DFT results

Compound	Space group	Case	measured	Theory	Remark	Result
ordered Cd₀.₅Mg₀.₅F₂	Cmmm, #65	-	-	DFT (PBEsol)	-	calculated smallest valence-to-conduction band gap at the same k-point 4.292 eV
KCNS	Pbcm	-	-	vdW-DF	doubtful	hole effective mass (harmonic mean over directions) 1.633 m₀
CaNiPCl	I-4m2	-	-	DFT (PBE)	-	E_f -0.71 eV per atom
NRu₂	R-3m, #166	sheared by +3.6% between the [0001] and [1-100] axes	-	DFT (PBE)	-	calculated band-gap energy 0.00 eV
MoNbW	Fmm2, #42	biaxially strained by +1.2% in the (001) plane	-	PET-OMat-S (machine-learned potential)	-	total energy per atom referenced to zero strain 4.894 meV per atom; mean in-plane normal stress in the tension-positive convention 3.821 GPa
Al₂LaO₆Sc	R32, #155	-	-	WC	-	conduction-band effective mass 2.09 m₀
Cd₆SSe₂Te₃	Cm, #8	-	-	GLLB-SC	-	hole effective mass (harmonic mean over directions) 0.239 m₀
O₈Ti₃V	Cmmm, #65	biaxially strained by -2.4% in the (100) plane	-	DFT (PBEsol)	-	magnetic moment per atom 0.08 μB per atom
rock-salt holmium monoarsenide	-	biaxially strained by +3% in the (110) plane	unstrained HoAs (Fm-3m): volume 24.02 Å³/atom (diffraction)	PET-OMat-S (machine-learned potential)	not the ground state	average volume per atom 25.4 Å³/atom
cubic aluminium antimonide	-	-	smallest direct gap 2.3 eV	GW (G₀W₀@LDA)	-	calculated smallest valence-to-conduction band gap at the same k-point 2.094 eV
magnesium metasilicate	Cm, #8	-	-	PBE+D3	doubtful	hole effective mass (harmonic mean over directions) 1.552 m₀
Al₂CoCu	R3m, #160	-	-	DFT (PBEsol)	-	average volume per atom 13.0 Å³/atom
Ga₂Zn	P4/mmm, #123	-	-	PET-OMat-S (machine-learned potential)	without LO-TO splitting	highest optical phonon frequency at Γ 198 cm⁻¹
KLaO₆Sn₂	P4/mmm, #123	biaxially strained by +1% in the (110) plane	-	PBEsol+SOC	doubtful	hole effective mass (harmonic mean over directions) 1.722 m₀
BrCl₅Cs₂Pb₂	Cmmm, #65	-	-	PBE0@PBE	-	calculated smallest valence-to-conduction band gap at the same k-point 3.301 eV
ScCuOSe	Pmm2	-	-	MACE-MPA-0 (machine-learned potential)	without LO-TO splitting	highest optical phonon frequency at Γ 424 cm⁻¹
ordered Mg₀.₅Cd₀.₅Te	P4/mmm, #123	-1% [001] uniaxial strain	-	DFT-LDA	-	average volume per atom 25.6 Å³/atom
Ag₆Mo	Fm-3m, #225	at the lattice parameters of MoHg₆	-	vdW-DF	-	density of states within about 0.2 eV of the Fermi energy 0.438 states/eV per atom; spin polarisation near the Fermi level -6.59 %; largest atomic spin magnetic moment 3.314 Bohr magnetons
AlGa₃In₂N₆	Cm, #8	biaxially strained by +1.5% in the (001) plane	-	DFT (PBEsol)	-	a 12.25 Å; unit-cell edge length b 3.323 Å; lattice parameter c 7.773 Å; volumetric mass density 5.986 g/cm3; average nearest-neighbor distance 1.968 Å; smallest first-neighbour distance of gallium 1.931 Å
BGa₂N₄Sc	P3m1, #156	-	-	r2SCAN meta-GGA	-	a 3.141 Å; lattice parameter c 10.14 Å; volumetric mass density 4.817 g/cm3; average nearest-neighbor distance 1.817 Å
rock-salt lead monotelluride	-	-	formation enthalpy -70.8 kJ/mol, or -0.367 eV/atom (cubic)	DFT (PBEsol)	-	E_f -0.37 eV per atom
GeSi2N4	P21/m	-0.5% biaxial strain in the (010) plane	-	GFN1-xTB (tight binding)	-	hole effective mass (harmonic mean over directions) 2.047 m₀; total energy per atom referenced to zero strain 0.655 meV per atom; mean in-plane normal stress in the tension-positive convention -1.786 GPa
α-PbO2-type germanium(IV) oxide	Pbcn, #60	-	GeO2 (amorphous): Debye temperature 307 K (from elastic constants, sound velocities); GeO2 (rutile, P42/mnm): transverse speed of sound 4.9 km/s (298 K)	DFT (PBE)	-	isotropic aggregate V_S 4.480 km s⁻¹; Θ_D (elastic) 695.4 K
MnNa₂Sb₂Zn	P-4m2, #115	biaxially strained by +2% in the (001) plane	-	DFT (PBE)	-	magnetic moment per atom 0.00 μB per atom
ε-iron monosilicide	-	biaxially strained by +0.8% in the (001) plane	-	SevenNet-l3i5 (machine-learned potential)	-	lowest q = 0 optical phonon frequency ν_opt (minus sign if imaginary) 138.8 cm⁻¹
KNbO3	Pm-3m	+1% biaxial strain in the (001) plane	-	DFT (PBE)	-	total energy per atom referenced to zero strain 3.079 meV per atom; mean in-plane normal stress in the tension-positive convention 4.012 GPa
niobium hemicarbide	Fd-3m, #227	-	-	PET-OMat-S (machine-learned potential)	doubtful: the cell is unstable against strain in DFT	single-crystal elastic constant C11 194.9 GPa; single-crystal elastic constant C12 209.2 GPa; single-crystal elastic constant C44 85.94 GPa
Si₂W₂Zr	I4/mmm, #139	-	-	SevenNet-l3i5 (machine-learned potential)	-	single-crystal elastic constant C44 50.41 GPa; Poisson's ratio (Hill) 0.360; aggregate compressional wave velocity V_P 4.904 km s⁻¹; isotropic aggregate V_S 2.295 km s⁻¹; Θ_D (elastic) 297.5 K
perovskite lutetium chromite	-	-	-	SevenNet-l3i5 (machine-learned potential)	not the ground state	average volume per atom 11.0 Å³/atom
CaHfO₂S	P4/mmm, #123	-	-	DFT (PBEsol)	without LO-TO splitting	highest optical phonon frequency at Γ 569 cm⁻¹
ordered W₀.₈Mo₀.₂N	P-6m2, #187	+3% [0001] uniaxial strain, lateral dimensions fixed	-	revPBE	-	density of states within about 0.2 eV of the Fermi energy 0.589 states/eV per atom
CaCoF₆Rb₂	P4/mmm, #123	-	-	r2SCAN meta-GGA	-	largest atomic spin magnetic moment 2.750 Bohr magnetons